We ran PBEsol on Mn$_{2}$FeGe in F$\bar{4}$3m (remark: doubtful; without LO-TO splitting) and found that its highest phonon wavenumber at q = 0 (without LO–TO splitting) is 298 1/cm.
When RbMgAs in P4/nmm is calculated with PET-OMat-S (machine-learned potential) (remark: without LO-TO splitting), the highest phonon wavenumber at q = 0 (without LO–TO splitting) is 278 1/cm.
We ran rVV10 on WOCl$_{4}$ in I4 (remark: without LO-TO splitting) and found that its highest phonon wavenumber at q = 0 (without LO–TO splitting) is 770 1/cm.
When TiTa2Mo6 in P-31m is calculated with PBEsol (remark: without LO-TO splitting), the highest phonon wavenumber at q = 0 (without LO–TO splitting) is 260 1/cm.
We ran r2SCAN on BeZn$_{2}$OTe$_{2}$ in P6$_{3}$mc (remark: without LO-TO splitting) and found that its highest phonon wavenumber at q = 0 (without LO–TO splitting) is 940 1/cm.
When RaCaSe$_{2}$ in R$\bar{3}$m is calculated with PBEsol (remark: without LO-TO splitting), the highest phonon wavenumber at q = 0 (without LO–TO splitting) is 199 1/cm.
We ran r2SCAN on Fr2KTl3Cl6 in Amm2 (remark: without LO-TO splitting) and found that its highest phonon wavenumber at q = 0 (without LO–TO splitting) is 173 1/cm.
When ordered BeS$_{0.5}$Te$_{0.5}$ in I$\bar{4}$2d is calculated with GAM (remark: without LO-TO splitting), the highest phonon wavenumber at q = 0 (without LO–TO splitting) is 567 1/cm.
When HgSnN$_{2}$ in I$\bar{4}$2d is calculated with PBEsol+SOC (remark: without LO-TO splitting), the highest phonon wavenumber at q = 0 (without LO–TO splitting) is 651 1/cm.
We ran rVV10 on MgGa$_{2}$SnO$_{6}$ in P$\bar{3}$m1 (remark: without LO-TO splitting) and found that its highest phonon wavenumber at q = 0 (without LO–TO splitting) is 764 1/cm.
When WMnAl in I4mm is calculated with HISS (remark: without LO-TO splitting), the highest phonon wavenumber at q = 0 (without LO–TO splitting) is 375 1/cm.
When Hf$_{2}$W in C2/m is calculated with r2SCAN (remark: without LO-TO splitting), the highest phonon wavenumber at q = 0 (without LO–TO splitting) is 177 1/cm.
When RbAsH$_{2}$ in Cm (on the lattice of CsAsH2) is calculated with PBEsol (remark: without LO-TO splitting), the highest phonon wavenumber at q = 0 (without LO–TO splitting) is 2055 1/cm.
We ran r2SCAN on SrNiAu$_{2}$ in R3m (remark: without LO-TO splitting) and found that its highest phonon wavenumber at q = 0 (without LO–TO splitting) is 198 1/cm.
When BeZn$_{2}$S$_{3}$ in Imm2 (at 9 GPa) is calculated with r²SCAN+D3(BJ)-ATM (remark: without LO-TO splitting), the highest phonon wavenumber at q = 0 (without LO–TO splitting) is 617 1/cm.
When NaLi2AcP2 in P-3m1 (-4.5% biaxial strain in the (0001) plane) is calculated with r2SCAN (remark: without LO-TO splitting), the highest phonon wavenumber at q = 0 (without LO–TO splitting) is 431 1/cm.
We ran BEEF-vdW on CuAu-ordered CuInS$_{2}$ (remark: without LO-TO splitting) and found that its highest phonon wavenumber at q = 0 (without LO–TO splitting) is 281 1/cm. In the lab, CuInS2 (I-42d) shows a highest zone-centre phonon of 328 cm⁻¹ (infrared spectroscopy).
When ZnCN$_{2}$ in I$\bar{4}$2d (-1.5% uniaxial strain along [110]) is calculated with r2SCAN (remark: without LO-TO splitting), the highest phonon wavenumber at q = 0 (without LO–TO splitting) is 2112 1/cm.
We ran PBEsol on SnZn$_{3}$Te$_{4}$ in P$\bar{4}$3m (remark: without LO-TO splitting) and found that its highest phonon wavenumber at q = 0 (without LO–TO splitting) is 164 1/cm.
We ran MACE-MPA-0+D3(BJ) (machine-learned potential) on Mo3S3Se2Te in Cm (remark: without LO-TO splitting) and found that its highest phonon wavenumber at q = 0 (without LO–TO splitting) is 419 1/cm.
We ran r2SCAN on In$_{2}$Al$_{4}$P$_{3}$Sb$_{3}$ in P3m1 (on the lattice of In2Ga4P3Sb3) (remark: without LO-TO splitting) and found that its highest phonon wavenumber at q = 0 (without LO–TO splitting) is 451 1/cm.
When ordered Ge$_{1.5}$Si$_{1.5}$C in Pmm2 (at 1.5 GPa) is calculated with GFN1-xTB (tight binding) (remark: without LO-TO splitting), the highest phonon wavenumber at q = 0 (without LO–TO splitting) is 521 1/cm.
When NiCo$_{2}$Ge$_{2}$ in P3m1 is calculated with HSE03 (remark: without LO-TO splitting), the highest phonon wavenumber at q = 0 (without LO–TO splitting) is 361 1/cm.
When CoC$_{2}$N$_{2}$S$_{2}$ in C2/m (at 0.5 GPa) is calculated with r²SCAN+rVV10 (remark: without LO-TO splitting), the highest phonon wavenumber at q = 0 (without LO–TO splitting) is 2175 1/cm.
We ran PBEsol on V$_{2}$S$_{3}$ in R$\bar{3}$c (remark: without LO-TO splitting) and found that its highest phonon wavenumber at q = 0 (without LO–TO splitting) is 442 1/cm.
We ran SevenNet-l3i5 (machine-learned potential) on Mn$_{4}$BC in I422 (remark: without LO-TO splitting) and found that its highest phonon wavenumber at q = 0 (without LO–TO splitting) is 536 1/cm.
When ZrAlGa$_{2}$ in P4/mmm (on the lattice of ZrZnGa2) is calculated with HSE06 (remark: without LO-TO splitting), the highest phonon wavenumber at q = 0 (without LO–TO splitting) is 304 1/cm.
When Heusler ZrRu$_{2}$Sn (+1% biaxial strain in the (001) plane, other dimensions held) is calculated with HSE06 (remark: without LO-TO splitting), the highest phonon wavenumber at q = 0 (without LO–TO splitting) is 220 1/cm.
When LaLuO$_{3}$ in Pnma is calculated with r2SCAN (remark: without LO-TO splitting), the highest phonon wavenumber at q = 0 (without LO–TO splitting) is 634 1/cm.
When FrNa4Br5 in Immm is calculated with PBEsol (remark: without LO-TO splitting), the highest phonon wavenumber at q = 0 (without LO–TO splitting) is 182 1/cm.
When Mg2C in Fm-3m (+1.5% biaxial strain in the (001) plane) is calculated with vdW-DF3-opt1 (remark: without LO-TO splitting), the highest phonon wavenumber at q = 0 (without LO–TO splitting) is 384 1/cm.
We ran SCAN on SrTl in Pm$\bar{3}$m (on the lattice of SrCd) (remark: without LO-TO splitting) and found that its highest phonon wavenumber at q = 0 (without LO–TO splitting) is 87 1/cm.